* Lu2Mn3NiGa4 (space group C222): PBEsol (remark: not the ground state) frequency of the lowest Γ-point optical mode (negative values denote imaginary frequencies) 57.24 cm-1
* hexagonal BaAu (space group #194): PET-OMAD-S (machine-learned potential) incompressibility 39 GPa
* monoclinic CuNbO3 (space group #12), +2% equibiaxial strain in (001): HSE06 cell volume per atom 15 Å^3/atom [observed: unstrained CuNbO3 (C2/m): volume = 13.54 Å³/atom (diffraction)]
* rhombohedral Al5AsSb4 (space group #160), at p = 1.5 GPa: PBEsol frequency of the lowest Γ-point optical mode (negative values denote imaginary frequencies) 36.49 cm-1